Computed values

[DFT (PBEsol)] fcc Pd: volume = 14.6 Å³/atom [experimental value: volume 14.75 Å³/atom (diffraction)]
[optB88-vdW] cubic Laves phase Co2Hf (remark: doubtful: it includes the strain energy of another functional's geometry): formation energy = -0.40 eV/atom [experimental value: formation enthalpy -118.2 kJ/mol (298 K, direct synthesis calorimetry)]
[PET-OMat-S+D3(BJ) (machine-learned potential)] Sc2CdSe4, 2D sheet, 2L, parallel, top-layer Se over bottom-layer Sc: binding energy of the two layers = 0.332 J/m²
[SevenNet-0 (machine-learned potential)] Al2AsP (R3m), 1 + 1 superlattice: volume = 22.1 Å³/atom
[SevenNet-0+D3(BJ) (machine-learned potential)] monoclinic Cd2MgCaCl8 (P2/m), (1,1) superlattice: formation energy = -1.78 eV/atom
[r2SCAN+rVV10] orthorhombic MoNbSSe3 (Pmm2): volume = 20.8 Å³/atom
[r2SCAN+D3(BJ)] GaInS2, 2D sheet, double layer, interlayer rotation 180°, S at the Ga top site (remark: doubtful): ionization potential = 5.91 eV
[DFT (r2SCAN)] monoclinic MgSnSiGeN4 (Pm), (2,2) superlattice: mean distance from Ge to its 4 nearest neighbours = 1.856 Å, mean distance from Si to its 4 nearest neighbours = 1.750 Å
[DFT (PBEsol)] monoclinic SnGeSeS (Cm), (4,4) superlattice: formation energy = -0.32 eV/atom
[DFT (PBE)] anatase TiO2: volume = 11.7 Å³/atom [experimental value: volume 11.17 Å³/atom (diffraction)]
[LAK] trigonal InScY (P3m1), (2,2) superlattice (remark: doubtful): density of states within about 0.4 eV of the Fermi level = 0.976 states/eV per atom
[HSE06@PBE] HfSnO4 (P21/c): theoretical band gap = 4.40 eV
[DFT (r2SCAN)] orthorhombic NbZrCaBaO6 (Amm2), (2,2) superlattice: density = 5.466 g/cm³, mean distance to the nearest neighbour = 2.156 Å, lattice constant a = 16.44 Å, lattice constant b = 5.780 Å, lattice constant c = 5.851 Å, mean distance from Nb to its 6 nearest neighbours = 2.044 Å
[DFT (PBEsol)] trigonal CdZnSeTe (P3m1), (2,2) superlattice: volume = 27.9 Å³/atom
[DFT (PBEsol)] tetragonal RuTiSr2O6 (P4/mmm) (remark: doubtful: it includes the strain energy of another functional's geometry): formation energy = -2.58 eV/atom
[DFT (PBE)] WTe2, 2D sheet: theoretical smallest direct gap = 1.112 eV